With SevenNet-0 (machine-learned potential), we obtain for tetragonal PbTiO3 (+0.8% biaxial strain in the (001) plane) (remark: doubtful: it relaxed to a cell whose proportions differ from the given one's by over 8%) a strain-induced change in total energy of 0.801 meV/atom and a mean in-plane stress (negative in compression) of 1.096 GPa.
Calculations on NaN3 [R-3m] (at 2.5 GPa) with PET-OMAD-S (machine-learned potential) yield a mean atomic volume of 13 Å³ per atom.
Calculations on ScInN2 [P4/nmm] (2 + 2 superlattice) with PET-OMat-S (machine-learned potential) yield a mean atomic volume of 12 Å³ per atom.
Calculations on TaMoN [R3m] with LDA yield a D(E) averaged from about 0.2 eV below to about 0.2 eV above EF of 0.582 states/eV per atom and a mean carrier speed at the Fermi energy of 4.140 10⁵ m/s.
With PBEsol, we obtain for strontiofluorite (SrF2) (remark: without LO-TO splitting) a highest phonon wavenumber at q = 0 (without LO–TO splitting) of 285 cm⁻¹. Experimentally, it has a highest zone-centre phonon of 383 cm⁻¹ (fluorite, 300 K).
Calculations on AlB2-type NbB2 (+1% uniaxial strain along [0001]) with rev-vdW-DF2 yield a D(E) averaged from about 0.2 eV below to about 0.2 eV above EF of 0.355 states/eV per atom, a mean carrier speed at the Fermi energy of 8.121 10⁵ m/s, a strain-induced change in total energy of 0.983 meV/atom and an applied uniaxial stress (σ > 0 for tension) of 3.088 GPa.
Calculations on layered α-LiAlO2 (-0.8% biaxial strain in the (11-20) plane) with r²SCAN (remark: doubtful) yield a harmonic mean of the directional hole effective masses of 1.654 mₑ.
With LDA (VWN), we obtain for wurtzite AlN [P63mc] a CBM effective mass of 0.31 mₑ.
Calculations on Os [P63/mmc] (at 6 GPa) with PBEsol yield a c13 of 254.9 GPa, a c33 of 941.2 GPa, a c44 of 288.1 GPa, a Poisson's ratio (Hill) of 0.237, a longitudinal sound speed in the polycrystalline material of 6.100 km s⁻¹ and a polycrystalline transverse sound velocity of 3.582 km s⁻¹. When Os (P63/mmc) at ambient pressure is measured, the C13 is 217.8 GPa (single crystal, 300 K), the C33 is 819.9 GPa (single crystal, 300 K), the C44 is 259.2 GPa (single crystal, 300 K) and the longitudinal speed of sound is 5750 m/s, or 5.75 km/s (polycrystal, 293 K). When Os (hcp, P63/mmc) at ambient pressure is measured, the Poisson's ratio is 0.25 and the transverse speed of sound is 3340 m/s, or 3.34 km/s.
With r²SCAN, we obtain for RuNiSi4 [P4/mmm] a resistivity–mean free path product in the basal plane of 11.20 10⁻¹⁶ Ω m², a ρλ along the c-axis of 18.34 10⁻¹⁶ Ω m², a Poisson's ratio (Hill) of 0.360, a longitudinal sound speed in the polycrystalline material of 6.651 km s⁻¹, a polycrystalline transverse sound velocity of 3.107 km s⁻¹ and an elastic Debye temperature θD of 433.6 K.
Calculations on Sr3Ga3Si2GeH3 [R3] with PBEsol (remark: doubtful) yield an average nearest-neighbor distance ⟨dNN⟩ of 2.101 angstrom.
With SCAN, we obtain for rock-salt RbF [Fm-3m] a Poisson's ratio (Hill) of 0.303, a longitudinal sound speed in the polycrystalline material of 3.633 km s⁻¹, a polycrystalline transverse sound velocity of 1.930 km s⁻¹ and an elastic Debye temperature θD of 228.9 K. When it is measured, the Poisson's ratio is 0.276 (298.15 K), the longitudinal speed of sound is 3.42 km/s (rock salt, polycrystal), the transverse speed of sound is 1.828 km/s (rock salt, 295 K, Hill average of single-crystal constants, ultrasonic pulse) and the Debye temperature is 228 K.
With PBEsol, we obtain for 2H-LiNbS2 [P6_3/mmc] (at 12 GPa) a mean atomic volume of 14 Å³ per atom. Experimentally, LiNbS2 (P63/mmc) at ambient pressure has a volume of 15.49 Å³/atom (diffraction).
With PBE, we obtain for rock-salt ZnSe a D(E) averaged from about 0.2 eV below to about 0.2 eV above EF of 0.290 states/eV per atom, a mean carrier speed at the Fermi energy of 4.743 10⁵ m/s and a ΔE relative to the WZ phase of 303.3 meV/atom.
Calculations on In2AlP3 [I-4m2] with PET-OMAD-S (machine-learned potential) yield a bulk modulus B of 71 GPa.
With PBEsol, we obtain for NbMo [Cmme] a bulk modulus B of 227 GPa.
Calculations on rock-salt RbCl [Fm-3m] with HSE06+D3(BJ) yield a theoretical Eg^dir of 6.383 eV. Experiment gives it a band gap of 8.3 eV.
With SevenNet-0 (machine-learned potential), we obtain for HfVGe2 [P4/mmm] (remark: not the ground state) a mean atomic volume of 18 Å³ per atom.
With PET-MAD-S 1.6 (machine-learned potential), we obtain for AlB2N2P [I-4m2] (remark: doubtful) an isotropic average of the lattice thermal conductivity tensor at 300 K of 46.57 W/mK, an in-plane (⊥ c) lattice thermal conductivity at 300 K of 53.13 W/mK, a c-axis component of the lattice thermal conductivity tensor at 300 K of 33.45 W/mK and an isotropic average of the lattice thermal conductivity tensor at 300 K in the absence of isotopic disorder of 47.82 W/mK.
With rSCAN, we obtain for L12 Pd3Pt [Pm-3m] (remark: doubtful: it includes the strain energy of another functional's geometry) a mixing enthalpy (reference states: Pd and Pt, both in space group Fm-3m) of -23.04 meV/atom.
Calculations on ZnCdSe2 [P-4m2] with PBEsol yield a Voigt–Reuss–Hill shear modulus of 20.49 GPa, an E_VRH of 54.99 GPa, a highest Gamma-point phonon wavenumber of the calculated cell of 201.1 cm⁻¹, a mixing energy relative to ZnSe and CdSe in the F-43m structure of 13.14 meV/atom, a Poisson's ratio (Hill) of 0.342 and a longitudinal sound speed in the polycrystalline material of 3.928 km s⁻¹.
Calculations on wurtzite GaN [P6_3mc] (-1.6% biaxial strain in the (11-20) plane) with Stillinger-Weber (force field) yield a mean atomic volume of 11 Å³ per atom. Experiment gives unstrained GaN (P63mc) a volume of 11.52 Å³/atom (diffraction).
Calculations on Na4MgZn3As4 [I-42m] with LDA yield a harmonic mean of the directional hole effective masses of 0.148 mₑ, a Voigt–Reuss–Hill shear modulus of 25.13 GPa, an E_VRH of 63.47 GPa, a highest Gamma-point phonon wavenumber of the calculated cell of 302.2 cm⁻¹, a mixing energy relative to NaMgAs and NaZnAs in the P4/nmm structure of -1.500 meV/atom and a Poisson's ratio (Hill) of 0.263.
Calculations on Nb4Ru2CN [P-3m1] with r²SCAN yield a lowest q = 0 optical phonon frequency ν_opt (minus sign if imaginary) of 43.00 cm⁻¹.